LDA run on NbSb2O7F (space group #65) finished: mean atomic volume = 12.2 Å³ per atom
PBEsol run on NiCu5 (space group #12), (100) facet, 6.1 Å film finished: WF = 5.01 eV
LDA run on In3P2As (space group #156), (11-20) facet, 4.3 Å film finished: ionization energy = 5.47 eV
optB88-vdW run on zinc-blende BP (space group F-43m) finished: incompressibility = 159 GPa [measured: bulk modulus = 174 GPa (zinc blende, powder, 300 K, XRD in diamond anvil cell)]